Calculations on AlGaH6 (Imma) with PBEsol yield a theoretical density of 1.801 g/cc, a mean nearest-neighbour distance of 1.730 Å, a length of lattice vector a of 6.430 Å, a b of 6.456 Å, a c lattice constant of 9.130 Å and a mean Al–neighbor distance (6 nearest neighbors) of 1.733 Å.
With PBE+D4, we obtain for monoclinic silver telluride(001) surface (15.2 Å thin film) (remark: doubtful: it includes the strain energy of another functional's geometry) a γ_surf of 0.8 J/m².
With r2SCAN+rVV10, we obtain for I substituting for Te in CrSiTe3 (R-3) (1 in 18) (remark: doubtful) a net magnetic moment of the simulation cell (spin only) of 19 Bohr magnetons.
Calculations on Cd2IP3(001) surface (C2/c, No. 15) (11.1 Å thin film) with PBEsol yield a γ_surf of 0.7 J/m².
With SevenNet-0 (machine-learned potential), we obtain for a neutral Cd vacancy in CdZnO2 (P3m1) (36-atom cell, from the pure elements) a ΔE_f of 4.1 eV.
Experimentally, NaBiO3 (R-3) has a volume of 14.30 Å³/atom (diffraction). Calculations on ilmenite sodium bismuthate (R-3, No. 148) with r2SCAN yield a volume per atom of 14 Å3/atom.
With PBEsol, we obtain for zinc blende GeSi a VRH shear modulus G of 56.31 GPa, a polycrystalline Young's modulus (Hill) of 137.3 GPa, a Poisson's ratio from the Hill-averaged bulk and shear moduli of 0.219, a polycrystalline longitudinal elastic wave velocity v_l of 6.340 km s⁻¹, a transverse wave speed c_T in a polycrystalline solid of 3.801 km s⁻¹ and a Debye temperature from elastic constants of 450.6 K.
Calculations on a neutral O vacancy (4-fold site) in monoclinic HfO2 (P21/c) (24-atom cell, Hf-rich) with PBE yield a ΔE_f of 1.0 eV.
Calculations on FeS2Se2Ti2 (C2/m, No. 12) with PBEsol yield a density of states at the Fermi level of 0.514 states/eV per atom, a VRH shear modulus G of 81.97 GPa, a polycrystalline Young's modulus (Hill) of 199.6 GPa, a Poisson's ratio from the Hill-averaged bulk and shear moduli of 0.217, a polycrystalline longitudinal elastic wave velocity v_l of 6.319 km s⁻¹ and a transverse wave speed c_T in a polycrystalline solid of 3.797 km s⁻¹.
Calculations on MoW4(100) surface (C2/m, No. 12) (12.9 Å thin film) with r2SCAN+rVV10 yield a work function φ of 4.5 eV.
With PBEsol, we obtain for C4Ta3Zr (Pm-3m, No. 221) a length of lattice vector a of 4.491 Å.
With r2SCAN+rVV10, we obtain for a V_S^{0} center (site 2 of 2) in Mo4S2Se3Te3 (P3m1, No. 156) (36-atom simulation cell) an average outward displacement of the defect's nearest neighbors of 0.083 Å and a maximum displacement of a host atom from its unrelaxed position of 0.189 Å.
With PBE, we obtain for Ge5Si(010) surface (Imm2, No. 44) (H-terminated 18.2 Å slab) an ionization potential (IP) of 4.4 eV.
With PBE+D3, we obtain for GaInO3(0001) surface (R-3, No. 148) (14.1 Å thin film) an electron affinity of 4.5 eV.
Measurements on MgSnO3 (phase not stated) find an optical gap of 3.38 eV (film, direct allowed, spray-deposited from 1:1 Mg:Sn solution, annealed at 500 C, Tauc plot). With HSE06@PBE, we obtain for MgSnO3 (magnesium metastannate) (C2/m, No. 12) a theoretical band gap of 3.6 eV.
In experiments on undoped SrHfO3 (cubic perovskite, Pm-3m), the band gap is 6.1 eV. Calculations on a Pb_Sr center in tetragonal perovskite strontium hafnate (substituted fraction x = 1/8) with HSE06@PBE yield a theoretical widest DOS gap near the Fermi level E_F of 5.549 eV and a theoretical HOMO-LUMO gap of 5.549 eV.
Experimentally, GaInP2 (alloy, F-43m) has a band gap of 1.9 eV (295 K). Calculations on CuAu-ordered GaInP2 with GW (G0W0 from PBE) yield a theoretical band gap of 1.6 eV.
With SevenNet-0+D3(BJ) (machine-learned potential), we obtain for CeNa2Se4Y (C2/m, No. 12) a formation energy per atom of -1.7 eV per atom.
Calculations on Au3Cu (Pm-3m, No. 221) with PBE+D4 yield a density of states N(E) averaged over approximately E_F ± 0.4 eV of 0.302 states/eV per atom.
Calculations on PtRu2(001) surface (Immm, No. 71) (12.4 Å thin film) with LDA yield a work function φ of 4.4 eV.
When In0.5Al0.5P (zincblende random alloy, F-43m) is measured, the smallest direct gap is 2.6 eV (film, low-temperature optical absorption). With PBE0@PBE, we obtain for AlInP2 (P3m1, No. 156) a theoretical band gap of 2.8 eV.
Calculations on a Cl_O center (4-fold site) in A-lanthanum oxide (substituted fraction x = 1/18) with PBE+D3(BJ) (remark: doubtful: it includes the strain energy of another functional's geometry) yield a ΔE_sub of 4.6 eV.
Calculations on a (110)-oriented film of Au3CuIn2 (~8 Å thick) with PBEsol yield a work function φ of 4.6 eV.
Calculations on a two-dimensional (2D) nanosheet of BiGeSbSe4 (R3m, No. 160) (layer count 1) with rev-vdW-DF2 (remark: doubtful) yield an electron affinity of 5.1 eV.